DFT results

[PBEsol] Mg2Ge3S3Se2 in R-3m (remark: doubtful): direction-averaged optical dielectric constant = 15.39, direction-averaged n(0) = 3.924
[r2SCAN+D3(BJ)] Ga2SiO5 in Pnnm: direction-averaged optical dielectric constant = 3.041, direction-averaged n(0) = 1.744
[r2SCAN] K3RbGe2As4 in Cm, -1% [100] uniaxial strain (remark: doubtful): direction-averaged optical dielectric constant = 6.046, direction-averaged n(0) = 2.459
[LDA] Li2BaSnO4 in I-42m: direction-averaged optical dielectric constant = 3.744, direction-averaged n(0) = 1.935, refractive index difference ne − no = 0.042
[PBEsol] Cu2ScAlCl8 in C2 (remark: doubtful: it relaxed to a cell whose proportions differ from the given one's by over 8%): direction-averaged optical dielectric constant = 3.421, direction-averaged n(0) = 1.849
[r2SCAN+D3(BJ)] Ta2O5 (tantalum pentoxide) in Pmmn, (001)-plane biaxial strain: +4.5%: direction-averaged optical dielectric constant = 4.958, direction-averaged n(0) = 2.227; vs measured: unstrained Ta2O5 (phase not stated): electronic permittivity = 4.84 (refractive index squared), refractive index = 2.28 (at 400 nm)
[r2SCAN+D3(BJ)] BiSbS2Te in P2/m (remark: doubtful): direction-averaged optical dielectric constant = 17.99, direction-averaged n(0) = 4.242
[GAM] CsO in Cmce: direction-averaged optical dielectric constant = 3.247, direction-averaged n(0) = 1.802
[r2SCAN] ThNCl (thorium nitride chloride) in R-3m: direction-averaged optical dielectric constant = 4.446, direction-averaged n(0) = 2.108, refractive index difference ne − no = -0.356
[PBEsol] ScAg3As2O8 in C2/m, +1% [010] uniaxial strain (remark: doubtful): direction-averaged optical dielectric constant = 4.778, direction-averaged n(0) = 2.186
[LDA] RbAuF6 in R-3m: direction-averaged optical dielectric constant = 2.484, direction-averaged n(0) = 1.576, refractive index difference ne − no = 0.038, lowest zone-centre optic mode frequency (negative when imaginary) = -66.15 cm^-1
[PBEsol] Na2YScS4 in P2/m: direction-averaged optical dielectric constant = 5.809, direction-averaged n(0) = 2.410
[r2SCAN] NaSr2InI6 in R3: direction-averaged optical dielectric constant = 3.545, direction-averaged n(0) = 1.883, refractive index difference ne − no = -0.017
[r2SCAN+D3(BJ)-ATM] 9R-ZnS in R3m: direction-averaged optical dielectric constant = 5.400, direction-averaged n(0) = 2.324, refractive index difference ne − no = 0.015; vs measured: ZnS (phase not stated): electronic permittivity = 5.2, refractive index = 2.26 (at 3000 nm); ZnS (wurtzite, P63mc): size of the birefringence = 0.004 (single crystal, at 1400 nm)
[EV93] RbAgTl2BrCl3 in Pm: direction-averaged optical dielectric constant = 3.392, direction-averaged n(0) = 1.842
[PBEsol] NaAgF2 in P21/m, +2% [100] uniaxial strain (remark: doubtful): direction-averaged optical dielectric constant = 3.323, direction-averaged n(0) = 1.823
[PBEsol] MgCd3Zn2Se6 in P3m1 (remark: doubtful): direction-averaged optical dielectric constant = 7.052, isotropic average of the lattice thermal conductivity tensor at 300 K = 4.093 W m-1 K-1, lattice thermal conductivity perpendicular to the c axis at 300 K = 4.643 W m-1 K-1, lattice contribution to the c-axis thermal conductivity at 300 K = 2.993 W m-1 K-1, average lattice thermal conductivity of the isotopically pure crystal at 300 K = 4.191 W m-1 K-1, direction-averaged n(0) = 2.656
[r2SCAN+D4] K2CdSiTe4 in I-42m, under +2.4% shear between [110] and [001]: direction-averaged optical dielectric constant = 6.029, direction-averaged n(0) = 2.455
[PBEsol] BaSrCaS3 in C2/m: direction-averaged optical dielectric constant = 5.073, direction-averaged n(0) = 2.252
[PBEsol] Rb2PdClF2Br in Amm2: direction-averaged optical dielectric constant = 3.096, direction-averaged n(0) = 1.760
[r2SCAN+D3(BJ)] AgZrPO5 in C2/c: direction-averaged optical dielectric constant = 3.658, direction-averaged n(0) = 1.913
[PBEsol] tetragonal silver gallium sulfide (remark: doubtful): direction-averaged optical dielectric constant = 7.544, direction-averaged n(0) = 2.747; vs measured: electronic permittivity = 5.7 (optical reflectivity), refractive index = 2.4 (chalcopyrite)
[r2SCAN] ScCuO2 in P-421m (remark: doubtful): direction-averaged optical dielectric constant = 6.496, direction-averaged n(0) = 2.549
[PBEsol] KNaAl2Po3Te in C2 (remark: doubtful): direction-averaged optical dielectric constant = 8.827, direction-averaged n(0) = 2.971
[r2SCAN+D3(BJ)-ATM] Mg2ZnCdSe4 in Cm: direction-averaged optical dielectric constant = 5.203, direction-averaged n(0) = 2.281
[PBEsol] Sr2HfZr2O8 in C2/m: direction-averaged optical dielectric constant = 3.913, direction-averaged n(0) = 1.978
[r2SCAN] RbBeCl3 in Cmc21: direction-averaged optical dielectric constant = 2.437, direction-averaged n(0) = 1.561
[r2SCAN] 1:2 ordered perovskite barium calcium tantalate: direction-averaged optical dielectric constant = 4.209, direction-averaged n(0) = 2.052, refractive index difference ne − no = -0.032
[LDA] Be3HgTe4 in P-43m, (110)-plane biaxial strain: -1.5% (remark: doubtful): direction-averaged optical dielectric constant = 9.336, direction-averaged n(0) = 3.055
[PBEsol] PbHg2MgTe4 in I-4: direction-averaged optical dielectric constant = 10.22, direction-averaged n(0) = 3.197
[PBEsol] Ba4Se3Te in Pmmm: direction-averaged optical dielectric constant = 5.716, direction-averaged n(0) = 2.391
[r2SCAN] MgZn2Se3 in Cmc21: direction-averaged optical dielectric constant = 5.495, direction-averaged n(0) = 2.344